Calculated properties

- Eu4La4Sb3As (Amm2): HSE06 (remark: doubtful: it includes the strain energy of another functional's geometry) energy of formation -0.99 eV per atom
- As2PdU (P4/nmm, No. 129): HSE12s net moment 0.00 μB per atom
- Cu2MgN4W (I-42m, No. 121): PET-MAD-S 1.6 (machine-learned potential) volume 11.8 Å³ per atom
- Ni2Si6Ti (P-3m1, No. 164): MACE-MPA-0 (machine-learned potential) bulk modulus 132 GPa
- IrGa (Pnma): MS0 volume 14.5 Å³ per atom [observed: IrGa (Pm-3m): volume = 13.55 Å³/atom (diffraction)]
- GeRhSc (P-62m, No. 189), +1.6% uniaxial strain along [11-20], other dimensions held: HISS density of states within about 0.2 eV of the Fermi level 0.220 states/eV per atom, energy relative to the unstrained cell 3.738 meV/atom, uniaxial stress, positive in tension 4.483 GPa
- Ga7As4Sb3 (R3): r²SCAN volume 25.2 Å³ per atom
- FeMgSc2 (P4/mmm, No. 123), -1% biaxial strain in the (001) plane: HSE12 (remark: without LO-TO splitting) top optical phonon 296 cm⁻¹
- GaN (gallium(III) nitride) (P6_3/mmc, No. 194): LDA calculated smallest direct gap 1.745 eV [observed: GaN (P63mc): band gap = 3.4 eV (bulk)]
- FeCo2Rh (Pnma): PBEsol (remark: without LO-TO splitting) top optical phonon 268 cm⁻¹
- CdCuO4Zn2 (P2/m, No. 10), at 4 GPa: PET-MAD-S 1.6 (machine-learned potential) volume 10.3 Å³ per atom
- Al2As5BGaIn (Cm, No. 8): r²SCAN calculated band gap 0.79 eV